Calculated properties

D019 WIr3 [P63/mmc]
functional: r2SCAN
ρ_calc: 21.86 g/cm^3
average nearest-neighbor distance: 2.713 Å
lattice parameter a: 5.507 Å
unit cell dimension c: 4.399 Å
average of the 12 shortest interatomic distances from the W site: 2.734 Å
observed: a = 5.496, c = 4.39 Å (diffraction)

Sr4Zr3PbO12 [Im-3m]
functional: MACE-MPA-0 (machine-learned potential)
compression modulus: 143 GPa

MgRuAgSi [F-43m]
functional: PBEsol
compression modulus: 151 GPa

NbCoPdSi2 [I-4m2]
functional: PBEsol
N(E) within ~0.2 eV of E_F: 0.659 states/eV per atom
DOS spin polarization near E_F: 19.67 %
G_Hill: 78.77 GPa
E_Hill: 209.5 GPa
elastic constant C11: 277.6 GPa
elastic constant C12: 167.5 GPa

MgHf2Pd3 [P4/mmm]
functional: PBEsol
N(E) within ~0.2 eV of E_F: 0.735 states/eV per atom
direction-averaged Drude plasma frequency: 5.220 eV
bare in-plane plasma frequency ω_p,ab: 5.735 eV
unscreened plasma frequency along c: 3.994 eV
direction-averaged resistivity scaling figure of merit (ρ_0λ): 10.19 10⁻¹⁶ Ω m²
product of resistivity and electron mean free path in the ab plane: 8.458 10⁻¹⁶ Ω m²

Zr2Nb2CB3 [Cmmm]
functional: PBEsol+DMFT
largest long-lived d-shell local moment in the paramagnetic state: 0.019 μ_B
largest equal-time local magnetic moment of any d shell: 1.647 μ_B
QP mass enhancement: 1.024

MgPbSn2Te4 [P2/m]
functional: r2SCAN
remark: doubtful: the gap is so narrow that the bands may be crossed or inverted
calculated band-gap energy: 0.13 eV

Mg2SiO4 [I-42d]
functional: B1WC
calculated direct gap E_g,dir: 6.074 eV
observed: Mg2SiO4 (forsterite, Pnma): band gap 8.7 eV (300 K, normal-incidence specular reflectance)